kyanite (Al2SiO5): theory against experiment

Thermal expansion at 300 K: calculated: fully quasi-harmonic phonons in HSE06 (with r2SCAN's k-mesh correction) 5.6 10⁻⁶/K; first-order quasi-harmonic phonons in HSE06 (with r2SCAN's k-mesh correction) 5.5 10⁻⁶/K | lab: 8.33 10⁻⁶/K (single crystal, 298 to 1073 K, single-crystal XRD of Winter and Ghose); 8.8 10⁻⁶/K (kyanite, 298 to 573 K)
Shear modulus: calculated: rigid-ion Morse (force field) 114.3 GPa; DFT-PBEsol 123.2 GPa; DFT-HSE06 132 GPa; DFT-r2SCAN 134 GPa; r2SCAN+rVV10 136 GPa; PET-MAD-S 1.6+D3(BJ) (machine-learned potential) 131.6 GPa | lab: 96.6 GPa (kyanite, 298 K)
Volume: calculated: r2SCAN+rVV10 9.11 Å³/atom; SevenNet-0+D3(BJ) (machine-learned potential) 9.279 Å³/atom; PBE+D3 9.327 Å³/atom; DFT-r2SCAN 9.17 Å³/atom; DFT-HSE06 9.17 Å³/atom; PBE0 9.17 Å³/atom; MACE-MPA-0 (machine-learned potential) 9.516 Å³/atom; PET-OMAD-S (machine-learned potential) 9.25 Å³/atom; DFT-PBE 9.519 Å³/atom; DFT-PBEsol 9.25 Å³/atom; SevenNet-l3i5 (machine-learned potential) 9.477 Å³/atom; PET-OMat-S+D3(BJ) (machine-learned potential) 9.279 Å³/atom; PET-MAD-S 1.6+D3(BJ) (machine-learned potential) 9.101 Å³/atom; r2SCAN0 9 Å³/atom | lab: 9.17 Å³/atom (diffraction)